{"formula": "ordered CdSe0.5Te0.5", "sg": "No. 156", "case": "(11-20) surface, 8.9 Å thick film", "xc": "r2SCAN", "calculated Eg [eV]": 1.92}
{"formula": "wurtzite cadmium telluride", "sg": "No. 186", "case": "(10-10) surface, 12.1 Å thick film", "xc": "HSE06@PBE", "calculated Eg [eV]": 1.83, "measured": "CdTe (wurtzite, P63mc): band gap 1.53 eV (nanostructure, micro-photoluminescence)"}
{"formula": "ST12 germanium", "xc": "HSE06", "remark": "doubtful: the step to a band edge, which was taken from another method's bands, may not hold here", "calculated Eg [eV]": 0.75}
{"formula": "Cs2Tl2BrCl5", "sg": "I4mm", "xc": "r2SCAN", "calculated Eg [eV]": 0.91}
{"formula": "Pt3PdSc4Sb4", "sg": "No. 215", "xc": "PBE", "calculated Eg [eV]": 0.48}
{"formula": "Sn8AuNi", "sg": "No. 21", "case": "(010) surface, 11.4 Å thick film", "xc": "LDA", "calculated Eg [eV]": 0.00}
{"formula": "ordered AlSb0.5As0.5", "sg": "No. 115", "xc": "GW (G₀W₀@PBE)", "calculated Eg [eV]": 1.26}
{"formula": "Al2In3P3Sb2", "sg": "Cm", "xc": "HSE06", "calculated Eg [eV]": 1.25}